Formula  Space group  Case  expt.  Functional  Remark  Result
ordered W0.5Mo0.5B2  R3m  neutral B-site vacancy (site 3 of 4), 24-atom supercell  -  LDA  -  avg. 1NN radial relaxation around the defect (+ outward, − inward) -0.059 Å; maximum atomic displacement in the host lattice 0.061 Å
MgY2C2 (11-20)  P-6m2  5.6 Å slab  -  PET-OMat-S (machine-learned potential)  -  surface formation energy 1.0 J/m2
tin carbide (SnC)  P63mc  neutral C-site vacancy (site 1 of 2), 32-atom supercell, Sn-rich conditions  -  PBEsol  -  ΔE_f 1.9 eV
NiAl6  R-3m  -  -  PBEsol  -  average DOS within approximately ±0.2 eV of the Fermi level 0.398 states/eV per atom
Cd2BiSbGa2S8  C2  -  -  PBEsol  doubtful: the cell and its end members may not have kept one structure  formation energy referenced to the I-4 phases of CdBiGaS4 and CdSbGaS4 0.344 meV/atom
VNbCN (11-20)  P3m1  4.3 Å slab  -  PBE  -  calculated E_gap 0.0 eV
beta-InSe  P63/mmc  sheet, 1 layer  bulk InSe (P63/mmc): band gap = 1.28 eV  LDA (VWN)  -  calculated E_gap 1.5 eV
Pb4S2SeTe  R3m  -  -  PBE  without LO-TO splitting  highest optical phonon frequency at Γ 211 cm⁻¹
HfWTe8  P422  -  -  PBEsol  -  average DOS within approximately ±0.2 eV of the Fermi level 0.305 states/eV per atom
Ti2Ag (001)  I4/mmm  18.1 Å slab  -  WC  doubtful: it includes the strain energy of another functional's geometry  surface formation energy 3.1 J/m2
AuCuSn2  R3  -  -  PET-MAD-S 1.6 (machine-learned potential)  -  elastic constant C44 27.84 GPa; Poisson's ratio (Voigt–Reuss–Hill average) 0.368; polycrystalline P-wave velocity 3.404 km/s; polycrystalline shear wave velocity 1.558 km/s; Debye characteristic temperature from elastic data 189.8 K
Mg4SnPbO8  F-43m  -  -  PBEsol+D3(BJ)  doubtful: it includes the strain energy of another functional's geometry  formation energy referenced to the Fd-3m phases of Mg2PbO4 and Mg2SnO4 3.367 meV/atom